formula & symmetry & system & theory & result & experimental value \\
\hline
wolframite NiWO$_{4}$ & - & -3.6% [001] uniaxial strain, lateral dimensions fixed & HSE06 & magnetization M 0.33 μB per atom & - \\
Cu & Fm-3m & at 10 GPa & LDA & volume 10.6 Å^3/atom & Cu (Fm-3m) at ambient pressure: volume = 11.81 Å³/atom (diffraction) \\